First-principles data

compound  symmetry  method  remark  result  lab value
ScNbO4  C2/m  r2SCAN meta-GGA  without LO-TO splitting  highest phonon wavenumber at q = 0 (without LO–TO splitting) 865 cm^-1  -
TiGeO4  P21/c  r2SCAN meta-GGA  -  relative energy vs. the I-4m2 polymorph -13.33 meV atom⁻¹  -
V3N2  R-3c  GGA-PBEsol  -  C33 464.0 GPa; C44 145.5 GPa; ν (Hill average) 0.296; polycrystalline longitudinal sound velocity 8.876 km s⁻¹; speed of sound (shear waves, polycrystal) 4.778 km s⁻¹; Debye temperature derived from elastic moduli 748.5 K  -
NaNbS3  R-3  SOGGA11  -  K_0 37 GPa  -
TiAgZnAl  F-43m  r2SCAN+SOC  -  formation enthalpy -0.08 eV per atom  -
SiGe5Sb8  Cc  DFT-LDA  -  formation enthalpy 0.25 eV per atom  -
MgWO4 (magnesium tungsten oxide)  Cmcm  GGA-PBEsol  -  cell volume per atom 13.3 Å3/atom  MgWO4 (P2/c): volume = 11.00 Å³/atom (diffraction)
Li2ZnPbO4  I-42m  SevenNet-0 (machine-learned potential)  -  K_0 69 GPa  -
HfTiCu  P4/nmm  HISS+SOC  -  cell volume per atom 17.0 Å3/atom  -
NaLi2O3  R32  r2SCAN meta-GGA  -  relative permittivity ε_r (electronic contribution, averaged over directions) 2.631; mean long-wavelength refractive index 1.622; birefringence (n_e − n_o) 0.270  -
Tl2PbCl6  P-3m1  optB86b-vdW  doubtful: it relaxed to a cell whose proportions differ from the given one's by over 8%  m_h* (harmonic average over directions) 1.591 mₑ  -
SrAg2Al  R3m  vdW-DF-cx  -  cell volume per atom 24.6 Å3/atom  -